{"compound": "AgMg2AlTe4", "space_group": "I-42m", "method": "r2SCAN meta-GGA", "atomic volume [Å3/atom]": 32.3}
{"compound": "RaV4O8", "space_group": "C2/m", "method": "r²SCAN+U", "atomic volume [Å3/atom]": 15.0}
{"compound": "Nb16Cl", "space_group": "P4/mmm", "system": "no spin", "method": "r2SCAN meta-GGA", "atomic volume [Å3/atom]": 18.2}
{"compound": "alpha-WB", "space_group": "I41/amd", "method": "DFT (PBEsol)", "atomic volume [Å3/atom]": 10.3, "lab value": "volume 10.27 Å³/atom (diffraction)"}
{"compound": "D019 ZrNi3", "space_group": "P63/mmc", "method": "r2SCAN meta-GGA", "atomic volume [Å3/atom]": 12.8, "lab value": "volume 13.27 Å³/atom (diffraction)"}
{"compound": "Cs2MnBr5", "space_group": "P4/mmm", "method": "r²SCAN+rVV10", "atomic volume [Å3/atom]": 36.9}
{"compound": "Ca2Zn3Ga5", "space_group": "Ibam", "method": "r²SCAN+rVV10", "atomic volume [Å3/atom]": 18.6}
{"compound": "Na2MnF8", "space_group": "Pnma", "method": "r²SCAN+rVV10", "atomic volume [Å3/atom]": 10.6}